Simulation summary

[r2SCAN] cubic YCo in Pm3̄m: volume = 19 Å³ per atom
[r2SCAN+rVV10] OsAlSb in Cmce: volume = 18 Å³ per atom
[r2SCAN] monoclinic Ir₂CuB₂ in C2: volume = 14 Å³ per atom
[r2SCAN] orthorhombic V₅WO₁₂ in Cmmm: volume = 10 Å³ per atom
[r2SCAN] monoclinic K₂PbZnO₄ in Pc: volume = 17 Å³ per atom
[r2SCAN] orthorhombic Y₃Ge₂Te in Pmmn: volume = 25 Å³ per atom
[r2SCAN] orthorhombic Pd₂PtB in Pnma: volume = 14 Å³ per atom
[r2SCAN] CuAu-ordered In₀.₅Al₀.₅As in P4̄m2: volume = 25 Å³ per atom
[r2SCAN] tetragonal Zn₄PS₂I in I4̄2m: volume = 22 Å³ per atom
[r2SCAN] tetragonal Sn₂GeO₆ in P4̄2₁m: volume = 11 Å³ per atom
[r2SCAN] tetragonal RbLi₂Mn₂SiAs in P4/nmm: volume = 19 Å³ per atom
[r2SCAN] orthorhombic Ga₄SnO₇ in Pmn2₁: volume = 15 Å³ per atom
[r2SCAN+rVV10] tetragonal Ti₅ZnSb₂ in I4/mcm: volume = 17 Å³ per atom
[r2SCAN+U] rhombohedral Al₃CrO₆ in R3: volume = 9 Å³ per atom
[r2SCAN] tetragonal Sr₃AlHO₄ in I4/mcm: volume = 14 Å³ per atom
[r2SCAN] NaLi2In3Rh4F24 in R-3: volume = 13 Å³ per atom
[r2SCAN] monoclinic Zn₃BeAlAsS₄ in P2₁: volume = 19 Å³ per atom
[r2SCAN+U+rVV10] orthorhombic MoSiO₅ in Pnma: volume = 13 Å³ per atom
[r2SCAN+U] Sr40YCu15O64 in I-4m2: volume = 14 Å³ per atom
[r2SCAN] monoclinic BiOTe₂ in C2: volume = 27 Å³ per atom
[r2SCAN] orthorhombic GdScAl₂O₆ in Pmc2₁: volume = 10 Å³ per atom
[r2SCAN] ScSiS3 in C2/m: volume = 22 Å³ per atom
[LDA] monoclinic Pd₅Hg in Cm: volume = 15 Å³ per atom
[HSE06] Ca4Ti3O10 in Pmc21: volume = 12 Å³ per atom
[r2SCAN] BaAg2As2 in I4/mmm: volume = 24 Å³ per atom; vs expt.: volume 23.02 Å³/atom (295 K, diffraction)
[r2SCAN] tetragonal HfGaAlSi in I4̄m2: volume = 16 Å³ per atom
[r2SCAN+rVV10] monoclinic Ac₄TeSeS₄ in P2₁/m: volume = 30 Å³ per atom
[PBEsol] monoclinic Y₂GeO₄ in C2/m: volume = 15 Å³ per atom
[r2SCAN] tetragonal RhIr₃Si₂ in P4̄m2: volume = 15 Å³ per atom
[r2SCAN] rhombohedral ordered Mg₀.₅Cd₀.₅S in R32: volume = 30 Å³ per atom
[r2SCAN] InGa3N4 in P-43m: volume = 12 Å³ per atom
[PBEsol] orthorhombic MgSnGeO₄ in Pnma: volume = 16 Å³ per atom